| Compound | Symmetry | lab value | Functional | Volume [Å³/atom] |
|---|---|---|---|---|
| tetragonal TiAl2Ru3 intermetallic | P4/mmm | - | PET-OMAD-S (machine-learned potential) | 13.5 |
| face-centered cubic palladium | - | volume 14.75 Å³/atom (diffraction) | r2SCAN+rVV10 | 14.8 |